ordered In₀.₆Al₀.₄P₀.₄Sb₀.₆ (R3m, no. 160); DFT-PBEsol (remark: without LO-TO splitting); highest Γ-point phonon frequency 331 cm⁻¹
MgTiPdIn (F-43m); DFT-PBEsol (remark: without LO-TO splitting); highest Γ-point phonon frequency 262 cm⁻¹
SnBa₂OS₃ (Immm, no. 71); PBEsol+U (remark: without LO-TO splitting); highest Γ-point phonon frequency 495 cm⁻¹
Pt₂V (I4/mmm, no. 139); hybrid DFT (HSE06) (remark: without LO-TO splitting); highest Γ-point phonon frequency 196 cm⁻¹
CuAuBa₂ (R3m, no. 160), uniaxial strain ε = -2.4% along [11̄00]; DFT-PBEsol (remark: without LO-TO splitting); highest Γ-point phonon frequency 157 cm⁻¹
AgAlS2 (P3m1), +3% biaxial strain in the (0001) plane; DFT-PBEsol (remark: without LO-TO splitting); highest Γ-point phonon frequency 418 cm⁻¹
Al₃PtPd₂ (P4/mmm, no. 123); PET-OMat-S (machine-learned potential) (remark: without LO-TO splitting); highest Γ-point phonon frequency 312 cm⁻¹
α-nitrogen (N), 1.5 GPa; PBEsol+D3(BJ) (remark: without LO-TO splitting); highest Γ-point phonon frequency 2364 cm⁻¹; vs observed: N2 (Pa-3) at ambient pressure: highest zone-centre phonon 2328 cm⁻¹ (Raman)
Nb3Se (Pm-3n); PET-OMat-S (machine-learned potential) (remark: without LO-TO splitting); highest Γ-point phonon frequency 273 cm⁻¹
ilmenite SnCdO₃ (R3̄, no. 148); r²SCAN+D3(BJ) (remark: without LO-TO splitting); highest Γ-point phonon frequency 630 cm⁻¹
CdLaHg₄ (P4/mmm, no. 123), cell parameters taken from Mg₄LaCd; hybrid DFT (HSE06) (remark: without LO-TO splitting); highest Γ-point phonon frequency 101 cm⁻¹
Na3LiTe2 (P-4m2); SevenNet-l3i5+D3(BJ) (machine-learned potential) (remark: without LO-TO splitting); highest Γ-point phonon frequency 249 cm⁻¹